Mo$_3$Ti (P4/mmm) was studied in PET-OMat-S (machine-learned potential), where its shear modulus (VRH average) equals 49.48 GPa, its aggregate Young's modulus Y (VRH) equals 137.6 GPa, its c$_{11}$ equals 272.8 GPa, its c$_{12}$ equals 202.2 GPa, its c$_{13}$ equals 151.1 GPa and its c$_{33}$ equals 333.4 GPa.
Within PET-OMAD-S (machine-learned potential), C$_3$NbTaTi (I4mm) is found to have a shear modulus (VRH average) of 162.0 GPa, an aggregate Young's modulus Y (VRH) of 406.4 GPa, a c$_{11}$ of 487.3 GPa, a c$_{12}$ of 228.5 GPa, a c$_{13}$ of 119.4 GPa and a c$_{33}$ of 575.1 GPa.
rock-salt KBr (Fm-3m) was studied in PBEsol, where its shear modulus (VRH average) equals 8.14 GPa, its aggregate Young's modulus Y (VRH) equals 20.78 GPa, its c$_{11}$ equals 36.87 GPa, its c$_{12}$ equals 4.80 GPa and its c$_{44}$ equals 4.98 GPa. As measured, it has a shear modulus of 7.85 GPa, a Young's modulus of 26.9 GPa (cubic, single crystal), a C11 of 34.8 GPa (295 K), a C12 of 5.6 GPa (rocksalt) and a C44 of 5.07 GPa (NaCl structure, single crystal, 298 K, adiabatic, ultrasonic).
Within PBE, Bi$_2$Mg$_3$ (P$\bar{3}$m1) (in the Mg$_3$Sb$_2$ lattice) is found to have a shear modulus (VRH average) of 19.07 GPa, an aggregate Young's modulus Y (VRH) of 50.83 GPa, a c$_{11}$ of 76.42 GPa, a c$_{12}$ of 45.24 GPa, a c$_{13}$ of 31.78 GPa and a c$_{33}$ of 86.44 GPa. In the lab, unstrained Bi2Mg3 (P-3m1) shows a shear modulus of 13.4 GPa (resonant ultrasound spectroscopy) and a Young's modulus of 36 GPa (by resonant ultrasound spectroscopy).